DFT results

Crystal & Space group & System & Theory & Remark & Result & experiment \\
\hline
La$_{3}$Mg & - & slab model of the (111) surface, roughly 12 angstroms thick & PBEsol & - & calculated band gap 0.00 eV & - \\
L10 FePt & P4/mmm & (110) surface, 7.6 Å film & PBE & - & work function 4.97 eV & - \\
SrRuO3 & Cmcm & neutral Ru vacancy, 30-atom cell, from the pure elements & MACE-MPA-0 (machine-learned potential) & - & defect formation energy 1.80 eV & - \\
trigonal Hf$_{2}$TiN$_{3}$(10$\bar{1}$0) & P$\bar{3}$m1 & 8.1 Å thick film & PBEsol & - & work function 4.08 eV & - \\
antifluorite Mg$_{2}$Ge & Fm$\bar{3}$m & - & PBEsol & - & volume 21.5 Å³ per atom & - \\
hcp Fe(10$\bar{1}$0) & P6$_{3}$/mmc & 4.3 Å thick film & revPBE & doubtful & work function 4.47 eV & Fe (Im-3m): work function = 4.7 eV (approximate) \\
orthorhombic Hf$_{3}$SiO$_{8}$ & Cmmm & - & PBE0@PBE & - & calculated band gap 5.38 eV & - \\
15R-SiC & R3m & N substituting for C (site 4 of 5), 5% N & PBEsol & - & lattice constant a 3.076 Å; lattice constant c 37.70 Å; mean distance from the doped site to its 4 nearest neighbours 1.915 Å; change in volume per atom -0.504 % & - \\
orthorhombic Al$_{2}$GaBNP$_{3}$ & Amm2 & neutral O$_{\mathrm{i}}$, cell size N$_{atoms}$ = 32 & PBEsol & - & largest shift of a host atom 0.679 Å & - \\
monoclinic GeSnO$_{4}$ & P2$_{1}$/c & neutral V$_{\mathrm{Sn}}$, cell size N$_{atoms}$ = 36 & r2SCAN & - & net spin moment of the cell 4 μB; largest spin moment on one atom 0.668 μB & - \\
trigonal ZrAsBr & P3m1 & two-dimensional (2D) nanosheet, 2-layer-thick film & LDA & doubtful & hole mass (harmonic mean over directions) 0.824 m_e & - \\
SrPt2 & Fd-3m & neutral Pt vacancy, 24-atom cell, Pt-rich & optB88-vdW & doubtful: it includes the strain energy of another functional's geometry & defect formation energy 2.32 eV & - \\
AlSb & - & - & PBEsol & - & volume 29.1 Å³ per atom & volume = 28.86 Å³/atom (diffraction) \\
trigonal Mg$_{5}$CdS$_{6}$ & P31m & - & PBEsol & - & static permittivity 7.1 & - \\
trigonal Mg$_{2}$STe & P3m1 & - & r2SCAN & - & volume 27.8 Å³ per atom & - \\
rhombohedral CdHgS$_{2}$ & R3m & As$_{\mathrm{S}}$ (next to 3 Cd and 1 Hg), 1-in-14 replacement & r2SCAN & doubtful & net spin moment of the cell 0.249 μB; largest spin moment on one atom 0.053 μB & - \\
trigonal Ge & P$\bar{3}$m1 & P$_{\mathrm{Ge}}$, 1-in-36 replacement & PET-OMAD-S (machine-learned potential) & - & substitution energy 0.31 eV & - \\
2H-WTe$_{2}$ & - & two-dimensional (2D) nanosheet, 1 monolayer & GLLB-SC & - & calculated band gap 1.56 eV & WTe2 (1T' monolayer, Pmn21): band gap = 0.06 eV (monolayer, film, doped, ARPES) \\
GeSi8C3 & P3m1 & P substituting for C (site 3 of 3), 1 in 9 & PBEsol & - & lattice constant a 3.457 Å; lattice constant c 17.75 Å; mean distance from the doped site to its 4 nearest neighbours 2.333 Å; change in volume per atom 4.058 % & - \\
tetragonal TlGaTe$_{2}$ & I4/mcm & - & PBEsol & - & volume 29.5 Å³ per atom & volume = 30.48 Å³/atom (diffraction) \\
monoclinic BiSb$_{3}$SeTe$_{5}$(010) & Cm & 8.5 Å thick film & PBE & - & ionization potential 4.95 eV & - \\
monoclinic Mg$_{4}$ZnO$_{5}$ & C2/m & - & MACE-MPA-0+D3(BJ) (machine-learned potential) & - & shear modulus (Hill average) 109.2 GPa; Young's modulus (Hill average) 267.4 GPa & - \\
orthorhombic SnS$_{2}$ & Pbcn & - & PBE & - & density 4.367 g/cm³; mean distance to the nearest neighbour 2.555 Å; lattice constant a 5.930 Å; lattice constant b 7.288 Å; lattice constant c 6.434 Å; mean distance from S to its 3 nearest neighbours 2.604 Å & SnS2 (α): density = 4.5 g/cm³ \\
triclinic In$_{4}$N$_{2}$PSb & P1 & neutral V$_{\mathrm{N}}$ (site 1 of 2), cell size N$_{atoms}$ = 32 & r2SCAN & - & density of states within about 0.4 eV of the Fermi level 0.148 states/eV per atom & - \\